DFT results

When a (201)-oriented surface of cobalt monosilicide (CoSi) in P2₁3, No. 198 (outer planes as cut: Co/Co/Co/Co at depths of 0.0/0.2/0.6/0.7 Å) is calculated with RPBE//rev-vdW-DF2 (remark: not checked against measurements), the vacuum work function is 4.18 eV. When CoSi (P213) is measured, the work function is 4.87 eV (polycrystal).

We ran optB88-vdW//rev-vdW-DF2 on a (100)-oriented surface of dinickel silicide (Ni₂Si) in Pnma, No. 62 (outer planes as cut: Ni/Ni/Ni/Ni at depths of 0.0/0.6/1.1/1.7 Å, axes: 5.0 × 3.7 × 7.0 Å) (remark: not checked against measurements) and found that its vacuum work function is 4.80 eV. Measurements on Ni2Si (Pnma) find a work function of 4.94 eV.

We ran RPBE on a pseudomorphic Pd bilayer on the Mo(110) surface (remark: the added element's arrangement is assumed) and found that its vacuum work function is 5.06 eV.

We ran r²SCAN+rVV10 on Ru(0001), with a full layer of H in fcc hollows and found that its vacuum work function is 5.08 eV.

We ran rev-vdW-DF2 on a (201)-oriented surface of nickel monosilicide (NiSi) in Pnma, No. 62 (outer planes as cut: Ni/Si/Ni/Ni at depths of 0.0/0.2/0.3/1.1 Å, axes: 5.2 × 3.4 × 5.6 Å) (remark: not checked against measurements) and found that its vacuum work function is 4.90 eV. When NiSi (Pnma) is measured, the work function is 4.82 eV.

When a (103)-oriented surface of titanium trialuminide (Al₃Ti) in I4/mmm, No. 139 (outer planes as cut: Al/Al/Ti/Al at depths of 0.0/0.6/1.1/1.7 Å, axes: 3.8 × 3.8 × 8.6 Å) is calculated with r²SCAN+rVV10//rev-vdW-DF2 (remark: not checked against measurements), the vacuum work function is 4.42 eV.

We ran rev-vdW-DF2 on AlPd(201) in P2₁3, No. 198 (outer planes as cut: Pd/Pd/Al/Al at depths of 0.0/0.2/0.4/0.7 Å) (remark: not checked against measurements) and found that its vacuum work function is 4.31 eV.

We ran RPBE on Cu(100) with Sn in a quarter of its top layer (remark: the added element's arrangement is assumed) and found that its vacuum work function is 4.26 eV.

When a (100)-oriented surface of titanium monosilicide (TiSi) in Pnma, No. 62 (outer planes as cut: Si/Ti/Ti/Si at depths of 0.0/0.9/1.8/2.7 Å, axes: 6.5 × 3.6 × 5.0 Å) is calculated with r²SCAN+rVV10//rev-vdW-DF2 (remark: not checked against measurements), the vacuum work function is 4.89 eV.

We ran r²SCAN+rVV10 on rescaled PBEsol geometries on the (5 5 1̄) free surface of nickel monoaluminide (NiAl) in Pm3̄m, No. 221 (unreconstructed, vicinal to (110), second lowest-energy edge termination in PBEsol at midway chemical potentials, whose least coordinated atom is Ni with 7 neighbours, with 0.5 fewer Al atoms per period than the crystal and its terraces would have) (remark: not checked against measurements) and found that its vacuum work function is 4.82 eV.

When Rh₂Si(100) in Pnma, No. 62 (outer planes as cut: Si/Rh/Rh/Rh at depths of 0.0/0.3/1.1/1.3 Å, axes: 5.5 × 3.9 × 7.4 Å) is calculated with r²SCAN+rVV10//rev-vdW-DF2 (remark: not checked against measurements), the vacuum work function is 4.78 eV.

When 1 ML pseudomorphic Ru/Ta(110) is calculated with RPBE (remark: the clean slab's structure differs between functionals; the added element's arrangement is assumed), the vacuum work function is 4.17 eV.

When Ag (111) is calculated with RPBE, the vacuum work function is 4.25 eV.

We ran r²SCAN+rVV10//rev-vdW-DF2 on Al₃Ni₂(101̄0) in P3̄m1, No. 164 (outer planes as cut: AlNi/Al/AlNi/AlNi at depths of 0.0/1.2/2.3/3.5 Å, axes: 4.0 × 4.0 × 4.9 Å) (remark: not checked against measurements) and found that its vacuum work function is 4.70 eV.

When bare TiN(100) is calculated with rev-vdW-DF2, the vacuum work function is 3.18 eV.

When Al₅W(101̄2) in P6₃22, No. 182 (outer planes as cut: Al2/AlW/Al2/AlW at depths of 0.0/0.5/1.0/1.5 Å) is calculated with rev-vdW-DF2 (remark: not checked against measurements), the vacuum work function is 4.29 eV.

We ran r²SCAN+rVV10//rev-vdW-DF2 on the (101) surface of Al3Ta in I4/mmm (outer planes as cut: Ta/Al/Al/Al at depths of 0.0/0.9/1.8/2.6 Å, axes: 3.8 × 3.8 × 8.6 Å) (remark: not checked against measurements) and found that its vacuum work function is 3.47 eV. When Al3Ta (phase not stated) is measured, the work function is 3 eV (1500 K, approximate).

We ran RPBE//rev-vdW-DF2 on a (101)-oriented surface of tungsten disilicide (WSi₂) in I4/mmm, No. 139 (outer planes as cut: Si/W/Si/Si at depths of 0.0/1.0/2.0/3.0 Å, axes: 3.2 × 3.2 × 7.9 Å) (remark: not checked against measurements) and found that its vacuum work function is 4.93 eV. Measurements on WSi2 (I4/mmm) find a work function of 4.62 eV.

We ran LDA on rescaled PBEsol geometries on a (0001)-oriented surface of cobalt (Co) in P6₃/mmc, No. 194 (unreconstructed) (remark: not checked against measurements) and found that its vacuum work function is 5.39 eV. As measured, Co (hcp, P63/mmc) has a work function of 5.1 eV ((0001) face, 300 K, photoemission).

When a (102)-oriented surface of iridium monosilicide (IrSi) in Pnma, No. 62 (outer planes as cut: Ir/Ir/Si/Ir at depths of 0.0/0.5/1.1/1.4 Å, axes: 5.6 × 3.3 × 6.3 Å) is calculated with optB88-vdW//rev-vdW-DF2 (remark: not checked against measurements), the vacuum work function is 4.95 eV. In the lab, IrSi (Pnma) shows a work function of 5.08 eV (photoemission in UHV).

We ran rev-vdW-DF2 on the (211) surface of CuAl2 in I4/mcm (outer planes as cut: Al/Al/Al/Al at depths of 0.0/0.3/0.4/0.7 Å, axes: 6.0 × 6.0 × 4.9 Å) (remark: not checked against measurements) and found that its vacuum work function is 4.31 eV.

When the (10-12) surface of TaSi2 in P6422 (outer planes as cut: TaSi/Ta/TaSi/Si at depths of 0.0/0.5/0.9/1.3 Å) is calculated with RPBE//rev-vdW-DF2 (remark: not checked against measurements), the vacuum work function is 3.79 eV. Experiment gives TaSi2 (P6222) a work function of 4.71 eV (298 K).

When the (113) surface of TiSi2 in Fddd (outer planes as cut: Ti/Ti/Si/Si at depths of 0.0/0.6/0.8/1.4 Å, axes: 4.8 × 8.3 × 8.5 Å) is calculated with RPBE//rev-vdW-DF2 (remark: not checked against measurements), the vacuum work function is 2.97 eV. Measurements on TiSi2 (Fddd) find a work function of 3.95 eV.

We ran LDA on rescaled PBEsol geometries on the (2 2 -1) surface of MoSi2 (C11b structure, unreconstructed, vicinal to (110), third lowest-energy edge termination in PBEsol at midway chemical potentials, whose least coordinated atom is Mo with 5 neighbours, with 1 fewer Si atom per period than the crystal and its terraces would have) (remark: not checked against measurements) and found that its vacuum work function is 4.16 eV.